Computed values

Compound  Space group  System  Theory  Remark  Result  experiment
Ga2TeSe  P3m1  -  LDA  -  ΔH_f -0.40 eV per atom  -
SnGe4Si  P3m1  neutral point defect Cu_i, 54-site supercell, all Δμ = 0 relative to the elemental phases  vdW-DF-cx  doubtful: it includes the strain energy of another functional's geometry  ΔE_f 1.49 eV  -
hexagonal Na3Sb  -  -  revPBE  doubtful: it includes the strain energy of another functional's geometry  ΔH_f -0.43 eV per atom  formation enthalpy -200 kJ/mol (298 K, thermochemical tables)
cinnabar-type HgSe  P3121  (10-10) surface, 6.2 Å film  HSE06@PBE  -  theoretical E_g (direct) 1.710 eV  bulk HgSe (F-43m): band gap 0.0 eV (zero-gap material)
SnSb2Te4  -  atomically thin sheet  optB88-vdW  -  E_vac − E_CBM 4.43 eV  -
AgBiAsI  P3m1  (11-20) surface, 4.3 Å film  PBE  -  mean distance to the closest neighbouring atom 2.591 Å; height difference between the highest and lowest nuclei in the film 3.524 Å; minimum atomic pair distance r_min 2.489 Å  -
Zn2Al3  Immm  (010) surface, 21.3 Å film  PBE+D3  -  density of states within about 0.2 eV of the Fermi energy 0.353 states/eV per atom  -
hexagonal CsMgCl3  -  point defect Rb_Cs, 1/6 substitution  PBE  -  a 7.409 Å; c-axis lattice parameter 6.254 Å; mean dopant-site bond length (CN = 12) 3.775 Å; volume change per atom -1.091 %  -
hcp Zn  P63/mmc  (0001) surface, 7.4 Å film  PBE  -  mean distance to the closest neighbouring atom 2.656 Å; height difference between the highest and lowest nuclei in the film 4.824 Å; minimum atomic pair distance r_min 2.656 Å  -
Cd2SnO4  -  (010) film, about 10 Å thick  PBEsol+U  -  theoretical E_gap 0.70 eV  -
ordered In0.5Ga0.5S (100) surface  Pmn21  5.7-Å-thick slab  HSE06@PBE  -  theoretical E_gap 1.59 eV  -
CrNbC2  P-6m2  -  PBEsol  doubtful: it includes the strain energy of another functional's geometry  ΔH_f -0.06 eV per atom  -
KNaLi6Pb2O8  P1  -  MACE-MPA-0 (machine-learned potential)  -  modulus of rigidity (Hill average) 28.85 GPa; Hill-averaged Young's modulus 74.56 GPa; highest zone-center phonon frequency of the computed cell 599.9 1/cm; Poisson's ratio (Voigt–Reuss–Hill average) 0.292; longitudinal wave velocity of the polycrystalline aggregate 4.556 km/s; polycrystalline shear wave velocity 2.468 km/s  -
HfNbN2 (11-20) surface  P-6m2  4.6-Å-thick slab  PBE  -  vacuum work function 3.80 eV  -
NbAlMo (11-20) surface  P3m1  4.5-Å-thick slab  revPBE  -  vacuum work function 4.00 eV  -
In2GaAs2Sb  Imm2  (010) surface, 19.3 Å film  PET-MAD-S 1.6 (machine-learned potential)  -  surface energy γ 0.59 J/m2  -
PtNiTe2  R3m  Fe substituting for Ni, under +1% of biaxial strain in the (0001) plane, 25% Fe  rev-vdW-DF2  -  a 3.917 Å; c-axis lattice parameter 19.57 Å; mean dopant-site bond length (CN = 6) 2.579 Å; volume change per atom 0.499 %  -
ordered Sn0.2Ge0.2Si0.6  R3m  point defect Sb_Si (site 2 of 6), 1/18 substitution  rev-vdW-DF2  doubtful: it includes the strain energy of another functional's geometry  substitutional energy 0.72 eV  -
Mo3Se4S2  -  atomically thin sheet  PBE  -  E_vac − E_CBM 3.96 eV  -
Cu3N  Pm-3m  point defect C_N, 1/8 substitution  PBEsol  doubtful  substitutional energy 1.25 eV  -
LaY2H6F3  R-3m  -  revPBE  -  electron band mass 0.31 m₀  -
ordered In1.5Ga0.5O3  R3  neutral point defect V_In (site 1 of 3), 40-site supercell, all Δμ = 0 relative to the elemental phases  PBE  -  ΔE_f 8.13 eV  -
ZrCo2  Fd-3m  neutral point defect Co_Zr, in the cobalt-rich limit, using a cell of 24 atoms  TPSS  doubtful: it includes the strain energy of another functional's geometry  ΔE_f -0.04 eV  -
Pb3S2Se  I4/mmm  (110) surface, 12.2 Å film  HSE06@PBE  -  IP 4.81 eV  -
BP  P63/mmc  atomically thin sheet, 3L  r2SCAN  -  directional harmonic mean hole mass ⟨1/m_h*⟩⁻¹ 0.187 m₀  -
B2 CsBr  -  neutral point defect Li_i, 32-atom supercell  PBE  -  theoretical largest eigenvalue gap in the neighborhood of the Fermi level 4.243 eV; theoretical HOMO-LUMO gap 0.000 eV  undoped CsBr (Pm-3m): band gap 7.3 eV
YSc2InAlN5  Imm2  -  SevenNet-l3i5 (machine-learned potential)  -  ΔH_f -1.21 eV per atom  -
chalcopyrite MgSnAs2 (110) surface  -  8.7-Å-thick slab  PET-OMat-S+D3(BJ) (machine-learned potential)  -  surface energy γ 0.73 J/m2  -
MgZn2O3  P21  neutral O vacancy (site 3 of 3), 24-atom cell, from the pure elements  LDA  -  ΔE_f 4.72 eV  -
Bi2Sb2S3Te3  Cm  atomically thin sheet, thickness 1 layer  PBE+D3(BJ)  -  IP 5.40 eV  -
β-MgCl2  P-3m1  neutral point defect Li_i, 27-atom supercell  LDA  -  theoretical largest eigenvalue gap in the neighborhood of the Fermi level 5.055 eV; theoretical HOMO-LUMO gap 0.000 eV  undoped MgCl2 (R-3m): band gap 9.2 eV
CoPdNi (11-20) surface  P3m1  6.5-Å-thick slab  PET-OMat-S (machine-learned potential)  -  surface energy γ 1.85 J/m2  -